We ran DFT-r2SCAN on Sn2Cs4Br3Cl9 (Amm2, orthorhombic) and found that its shear modulus is 6 GPa and its Young's modulus is 16 GPa. When IrP2 (C2/c) is calculated with DFT-r2SCAN, the shear modulus is 142 GPa and the Young's modulus is 346 GPa. We ran DFT-r2SCAN on CoMnB2 (Pmc21, orthorhombic) and found that its shear modulus is 154.9 GPa and its Young's modulus is 387 GPa. We ran DFT-r2SCAN on InPdTiLi (F-43m, cubic) and found that its shear modulus is 57 GPa and its Young's modulus is 146 GPa. When CaCu5-type Cu5Y is calculated with DFT-r2SCAN, the shear modulus is 49 GPa and the Young's modulus is 130 GPa. We ran r2SCAN+rVV10 on carbon dioxide (CO2) (R-3m, rhombohedral) and found that its shear modulus is 6 GPa and its Young's modulus is 16 GPa. Experiment gives CO2 (solid, Pa-3) a Young's modulus of 13.12 GPa (80 K). When Bi6PoTe2 (P-3m1, trigonal) is calculated with r2SCAN+D4, the shear modulus is 18 GPa and the Young's modulus is 46 GPa. We ran DFT-PBEsol on Ti4TaS5 (P-6m2) and found that its shear modulus is 116 GPa and its Young's modulus is 283 GPa. When InZnCdOF5 (Pca21, orthorhombic) is calculated with r2SCAN+rVV10, the shear modulus is 35 GPa and the Young's modulus is 94 GPa. We ran r2SCAN+rVV10 on Bi4Sn4MgY4Li3 (P-42m, tetragonal) and found that its shear modulus is 33 GPa and its Young's modulus is 81 GPa. When chromium niobate (CrNbO4) (I41md, tetragonal) is calculated with r2SCAN+U, the shear modulus is 107 GPa and the Young's modulus is 277 GPa. Measurements on CrNbO4 (alloy, P42/mnm) find a shear modulus of 100 GPa and a Young's modulus of 253 GPa. When monazite-type cerium orthovanadate (P21/c, monoclinic) is calculated with r2SCAN+U, the shear modulus is 43 GPa and the Young's modulus is 113 GPa.